Simulation summary

Calculations on beryllium indium telluride (BeIn₂Te₄) (I-4) with r²SCAN yield an electronic contribution to the dielectric constant from r2SCAN of 8.69. Calculations on vanadium iron germanide (V₆FeGe) (Pm-3) with r²SCAN yield a density ρ of 6.98 g/cm³, a signed distance to the hull of all other phases (positive above) of 23 meV per atom, a cohesive energy per atom of 4.78 eV per atom and a density of states at the Fermi level of 1.00 per eV per atom. With Meep, on r²SCAN, we obtain for rhodium zinc hydride (Rh₂ZnH₂) (I4/mmm) a photomask dense-line image contrast of 99.8 % and a two-pitch best-focus delta of the mask of 8.3 nm. Calculations on MgSb₂O₆ (P4₂/mnm) with phonons at Γ and the response to a field (r²SCAN) yield a zero-frequency dielectric constant ε(0) given to AMSET of 10.0 and an effective polar optical phonon energy ħω_po of 77 meV. Calculations on Rb₂N₂Cl (C2/m) with vdW-DF3-opt2 yield a density ρ of 2.94 g/cm³, a signed distance to the hull of all other phases (positive above) of 26 meV per atom and a density of states at the Fermi level of 0.56 per eV per atom. Calculations on scandium iridium antimonide (ScIrSb) (F-43m) with r²SCAN yield a magnetization M of 0.00 μ_B/atom. With r²SCAN, we obtain for the Lu-Au-Hg compound Lu₂AuHg (Fm-3m) a magnetization M of 0.00 μ_B/atom. Calculations on Na5Cr3F14 (P21/c) with r²SCAN+U yield a volume per atom of 12.3 Å³/atom. Measurements on it find a volume of 12.55 Å³/atom (293 K, diffraction). With r²SCAN, we obtain for potassium hafnium oxide (K₄Hf₅O₁₂) (P-3m1) a lattice contribution to the thermal conductivity along a at room temperature (Boltzmann transport, r2SCAN functional) of 4.47 W/m-K, a b-axis lattice thermal conductivity at room temperature from the Boltzmann transport equation with r2SCAN of 4.47 W/m-K, a lattice thermal conductivity κL in the c direction at room temperature from the phonon BTE with the r2SCAN functional of 3.11 W/m-K, a thermal-conductivity-weighted median phonon mean free path at room temperature from r2SCAN BTE calculations of 23.2 nm, a κL (avg., isotopically pure, 300 K, r2SCAN-BTE) of 4.03 W/m-K and a relative weight of four-phonon processes in the scattering of heat-conducting phonons at room temperature (r2SCAN Boltzmann transport) of 8.0 %. With r²SCANh, we obtain for cadmium aluminum bismuth telluride (CdAlBiTe) (Pca2₁) a calculated E_gap of 1.07 eV. With r²SCAN, we obtain for cesium copper oxide (CsCuO) (I4/mmm) (remark: without LO-TO splitting) a highest-frequency Γ mode without LO–TO splitting of 600 cm^-1. Calculations on HgGa₄Sb₄Te (Cm) (temperature: 300) with r²SCAN+rVV10 yield a lattice thermal conductivity κL in the c direction at room temperature from the phonon BTE with the r2SCAN functional of 2.42 W/m-K.